Computed values

PBEsol+D3(BJ) predicts that Li4Sr3Ge2N6 [No. 12] has a calculated widest gap near the Fermi level of 2.188 eV and a calculated gap between filled and empty levels of 2.188 eV.

r2SCAN+rVV10 predicts that Pd substituting for Al in rhombohedral BiAlO3 [R3c] (1 in 8) has a calculated widest gap near the Fermi level of 1.137 eV and a calculated gap between filled and empty levels of 1.137 eV.

mBJ gives a neutral interstitial F atom in ordered Ga0.8Al0.2P0.8As0.2 [No. 82] (30-site supercell) a calculated widest gap near the Fermi level of 2.393 eV and a calculated gap between filled and empty levels of 0.000 eV.

hybrid DFT (HSE06) gives a neutral S-on-Se antisite in Rb2Cd2SSe2 [C2/m] (28-atom cell) a calculated widest gap near the Fermi level of 2.270 eV and a calculated gap between filled and empty levels of 2.270 eV.

RS-DDH+SOC predicts that cubic trizirconium tetranitride has a calculated widest gap near the Fermi level of 1.269 eV and a calculated gap between filled and empty levels of 1.269 eV. When Zr3N4 (I-43d) is measured, the band gap is 1.6 eV (cubic (c-Zr3N4)).

hybrid DFT (HSE06) gives Ga incorporated on the Zn sublattice (site 2 of 2) in Cs2Zn3S4 [No. 72] (substitution level 1/12) a calculated widest gap near the Fermi level of 2.120 eV, a calculated gap between filled and empty levels of 0.887 eV, a net spin moment of the cell of 1 μB and a largest spin moment on one atom of 0.262 μB.

DFT (r2SCAN) gives Cl substituting for Se (next to 3 Cd and 1 Zn) in Cd2ZnSeTe2 [P3m1] (1 in 6) (remark: doubtful: the moment doesn't fit the electron count, so bands are partly filled on this k-mesh) a calculated widest gap near the Fermi level of 0.336 eV and a calculated gap between filled and empty levels of 0.000 eV.

DFT (r2SCAN) predicts that Br incorporated on the O sublattice in delafossite YCuO2 [No. 166] (substitution level 1/14) has a calculated widest gap near the Fermi level of 2.692 eV and a calculated gap between filled and empty levels of 0.000 eV. Experiment gives undoped YCuO2 (phase not stated) an optical gap of 3.5 eV.

HISS predicts that I incorporated on the Br sublattice (site 2 of 2) in RbK2SbBr6 [No. 146] (substitution level 1/18) has a calculated widest gap near the Fermi level of 4.088 eV and a calculated gap between filled and empty levels of 4.088 eV.

SCAN0 gives N incorporated on the O sublattice (site 2 of 3) in RbSO2H [No. 12] (substitution level 1/16) (remark: doubtful) a calculated widest gap near the Fermi level of 3.433 eV.

hybrid DFT (HSE06) gives a neutral Pb monovacancy (next to 3 S and 3 Te) in ordered PbS0.375Se0.125Te0.5 [No. 166] (32-site supercell) a calculated widest gap near the Fermi level of 1.103 eV and a calculated gap between filled and empty levels of 0.000 eV.

HSE06+D3(BJ) gives ordered Hf0.4Zr0.6Se2 [No. 2] a calculated widest gap near the Fermi level of 1.052 eV and a calculated gap between filled and empty levels of 1.052 eV.

HSE06+D3(BJ) gives a neutral Pb monovacancy in La2PbI2 [No. 164] (35-site supercell) a calculated widest gap near the Fermi level of 0.391 eV and a calculated gap between filled and empty levels of 0.000 eV.

DFT (r2SCAN) predicts that a neutral Ta interstitial in NaTaN2 [No. 122] (32-site supercell) has a calculated widest gap near the Fermi level of 1.298 eV and a calculated gap between filled and empty levels of 0.000 eV.

hybrid DFT (HSE06) predicts that substitutional W in hexagonal diamond elemental silicon [No. 194] (substitution level 1/36) has a calculated widest gap near the Fermi level of 0.989 eV, a calculated gap between filled and empty levels of 0.989 eV, a net spin moment of the cell of 2 μB and a largest spin moment on one atom of 1.387 μB. Measurements on undoped Si (4-layer polytype, P63/mmc) find a band gap of 1.2 eV (optical transmission).

rSCAN predicts that aluminum orthoniobate [No. 18] has a calculated widest gap near the Fermi level of 2.754 eV and a calculated gap between filled and empty levels of 2.754 eV.

rev-vdW-DF2 gives lanthanum stannate [No. 227] a calculated widest gap near the Fermi level of 2.918 eV and a calculated gap between filled and empty levels of 2.918 eV. Experiment gives it a band gap of 4.5 eV (pyrochlore).

HSEsol gives SrZnOTe [No. 186] a calculated widest gap near the Fermi level of 2.775 eV and a calculated gap between filled and empty levels of 2.775 eV.

HISS predicts that a neutral Cd-on-Hg antisite in ordered Cd0.25Hg0.25Zn0.5Se [No. 1] (32-site supercell) has a calculated widest gap near the Fermi level of 1.707 eV and a calculated gap between filled and empty levels of 1.707 eV.

DD-r2SCANH predicts that P substituting for Se in AgAlSnSe4 [I-4] (1 in 20) has a calculated widest gap near the Fermi level of 1.774 eV, a calculated gap between filled and empty levels of 1.774 eV, a net spin moment of the cell of 1 μB and a largest spin moment on one atom of 0.468 μB. In the lab, undoped AgAlSnSe4 (tetragonal) shows a band gap of 1.85 eV.

r2SCAN+D3(BJ) gives S incorporated on the Se sublattice (site 1 of 4) in YPSe4 [No. 2] (substitution level 1/16) a calculated widest gap near the Fermi level of 1.529 eV and a calculated gap between filled and empty levels of 1.529 eV.

HISS gives a neutral Ca interstitial in Ca5CoO6 [No. 12] (36-site supercell) (remark: doubtful) a calculated widest gap near the Fermi level of 3.702 eV.

DD-PBE0 gives CuC2N3 [Cmcm] a calculated widest gap near the Fermi level of 4.034 eV and a calculated gap between filled and empty levels of 4.034 eV.

hybrid DFT (HSE06) predicts that Na4AgCuP2 [No. 12] has a calculated widest gap near the Fermi level of 1.357 eV and a calculated gap between filled and empty levels of 1.357 eV.

hybrid DFT (HSE06) predicts that Fe incorporated on the Ti sublattice (site 2 of 2) in HfTi2SiO8 [No. 35] (substitution level 1/4) (remark: doubtful) has a calculated widest gap near the Fermi level of 1.662 eV.

DFT (r2SCAN) predicts that S incorporated on the F sublattice (6-fold site) in CsNa2F3 [No. 71] (substitution level 1/15) (remark: doubtful: it relaxed to a cell whose proportions differ from the given one's by over 8%) has a calculated widest gap near the Fermi level of 3.696 eV and a calculated gap between filled and empty levels of 0.972 eV.

HISS gives a neutral Pb interstitial in Ba3Ti2PbO9 [Amm2] (30-atom cell) (remark: doubtful: the moment doesn't fit the electron count, so bands are partly filled on this k-mesh) a calculated widest gap near the Fermi level of 0.254 eV, a calculated gap between filled and empty levels of 0.000 eV, a net spin moment of the cell of 1 μB and a largest spin moment on one atom of 0.162 μB.

hybrid DFT (HSE06) predicts that S substituting for P (site 2 of 2) in Al7P4As3 [R3] (1 in 12) has a calculated widest gap near the Fermi level of 2.158 eV and a calculated gap between filled and empty levels of 0.000 eV.

DFT (r2SCAN) gives a neutral Sb interstitial in BaMg2Sb2 [C2/c] (40-atom cell) a calculated widest gap near the Fermi level of 0.940 eV and a calculated gap between filled and empty levels of 0.000 eV.

HLE17 predicts that Sb incorporated on the S sublattice (next to 6 Sr) in Sr4PbS5 [No. 139] (substitution level 1/25) has a calculated widest gap near the Fermi level of 1.431 eV and a calculated gap between filled and empty levels of 0.000 eV.

hybrid DFT (HSE06) predicts that Sb substituting for P (site 2 of 3) in In6P5As [P-4m2] (1 in 10) has a calculated widest gap near the Fermi level of 0.993 eV and a calculated gap between filled and empty levels of 0.993 eV.

GW (G0W0 from r2SCAN) predicts that Sr incorporated on the Ca sublattice in calcium monoaluminate [No. 11] (substitution level 1/4) has a calculated widest gap near the Fermi level of 7.396 eV and a calculated gap between filled and empty levels of 7.396 eV.